Simulation summary

We ran PBE0 on the Pt_Cu defect in chalcopyrite-type CuPN₂ (on 1 of 8 sublattice sites) (remark: doubtful) and found that its calculated widest gap near the Fermi level is 2.294 eV. We ran r2SCAN on a neutral Se vacancy (next to 2 Ti and 1 W) in W2TiMoSe8 (space group Pmm2) (24-atom cell) (remark: doubtful: the average over energy may be far from the value at the Fermi level itself, and can even change the other way) and found that its density of states within about 0.4 eV of the Fermi level is 0.155 states/eV per atom. We ran r2SCAN on an intermetallic W₆Ag(112̄0) slab (space group R3̄) (t_film = 11.9 Å) and found that its surface energy is 4.1 J/m². When Mn substituting for Ti (4-fold site) in Ti8C4N (space group R-3m) (1 in 16) is calculated with PBEsol, the lattice constant a is 6.008 Å, the lattice constant c is 14.45 Å, the mean distance from the doped site to its 4 nearest neighbours is 1.999 Å and the change in volume per atom is -2.046 %. We ran GAM on an intermetallic YPtGa₄(110) slab (space group Cmcm) (t_film = 4.1 Å) (remark: doubtful: it includes the strain energy of another functional's geometry) and found that its surface energy is 1.0 J/m². We ran PBEsol+DMFT on MoMnIr2 (space group P4/mmm) and found that its largest lasting moment of a d shell in the paramagnet is 1.156 μB and its largest instantaneous moment of a d shell is 2.311 μB. When Pb substituting for Ti (site 3 of 3) in Hf2Zr2Ti3N7 (space group R3m) (16.7% Pb) is calculated with LDA, the density of states within about 0.4 eV of the Fermi level is 0.317 states/eV per atom. When the (0001) face of Ta₃Te₄ (tantalum telluride) (space group P6₃/m) (t_film = 5.3 Å) is calculated with PBEsol, the work function is 4.5 eV. When the (100) face of VO₂ (vanadium oxide) (space group Cmcm) (t_film = 8.4 Å) is calculated with PBEsol, the calculated band gap is 0.0 eV. Experimentally, bulk VO2 (monoclinic M1, P21/c) has a band gap of 0.6 eV. When the (001) surface of YZn3 (space group Pnma) (9.9 Å film) is calculated with r2SCAN, the mean distance to the nearest neighbour is 2.615 Å, the distance between the film's outermost nuclei is 8.069 Å and the shortest distance between two atoms is 2.476 Å. We ran WC on Sr2MnAsO6 (space group I4/m) and found that its calculated gap between filled and empty levels is 0.000 eV. We ran PBEsol on intermetallic Ti₂Pt₂InBi (space group I4̄2d) and found that its hole mass (harmonic mean over directions) is 0.736 m_e, its shear modulus (Hill average) is 48.17 GPa, its Young's modulus (Hill average) is 129.3 GPa, its elastic constant C11 is 192.1 GPa and its elastic constant C12 is 109.8 GPa.